DFT results

| formula | space group | case | lab value | theory | remark | result |
|---|---|---|---|---|---|---|
| Na2S3 | Cmcm | - | - | r²SCAN+rVV10 | - | theoretical density 2.15 g/cm³; E_hull (compound itself excluded from the hull) 67 meV/atom; E_coh per atom 3.07 eV atom⁻¹ |
| SmNiO3 | R-3c | - | SmNiO3 (Pnma): bulk modulus 167 GPa (powder, synchrotron XRD in a diamond anvil cell) | r²SCAN | - | bulk modulus B0 200 GPa |
| Bi4CoRh3Te4 | R3 | (12-32) surface, no spin | - | r²SCAN+rVV10 | may be polar | γ_surf 1.15 J m-2 |
| cubic SnBi | Fm-3m | - | - | r²SCAN+rVV10 | - | bulk modulus B0 55 GPa |
| cubic Ni6PtO8 | Fm-3m | temperature: 300 | - | r²SCAN+U | without scattering by spins | maximum directional κL at room temperature from the r2SCAN+U phonon Boltzmann transport equation 17.36 W m-1 K-1; directionally averaged isotopically pure lattice thermal conductivity κ_lat at room temperature from the Boltzmann transport equation with r²SCAN+U 17.59 W m-1 K-1; r2SCAN+U phonon thermal conductivity in the a direction at room temperature from Boltzmann transport theory 17.36 W m-1 K-1; κ_lat,b (300 K, BTE, r²SCAN+U) 17.36 W m-1 K-1; c-axis lattice thermal conductivity at room temperature from the Boltzmann transport equation with r2SCAN+U 17.36 W m-1 K-1 |
| ZnIn2Ga2As4Te | P1 | (10-2) surface | - | r²SCAN+rVV10 | - | γ_surf 0.69 J m-2 |
| O1-NiO2 | P-3m1 | temperature: 600, bands: hse06, carriers: electrons, doping: 19 | - | strained cells' stresses (r²SCAN+U) | - | longitudinal modulus CL as entered in AMSET 121 GPa |
| orthorhombic In4S3 | Pnnm | temperature: 900, bands: hse06, carriers: holes, doping: 19 | - | strained cells' stresses (r²SCAN) | - | longitudinal modulus CL as entered in AMSET 53 GPa |
| cubic Cs3BiSe3 | P213 | - | - | DD-r²SCANH with spin-orbit coupling | - | offset of the lowest direct gap above the band gap computed with DD-r²SCANH 0.00 eV |
| ZrPd2Be3 | P6/mmm | (21-32) surface | - | r²SCAN+rVV10 | - | E_vac − EF 4.18 eV |
| monoclinic BaBiO3 | C2/m | temperature: 900, bands: hse06, carriers: holes, doping: 19 | - | strained cells' levels (r²SCAN, without spin-orbit coupling) | - | hole deformation potential 4.3 eV |
| La6BiO12 | R-3 | - | - | r²SCAN | - | E_f -3.12 eV atom⁻¹ |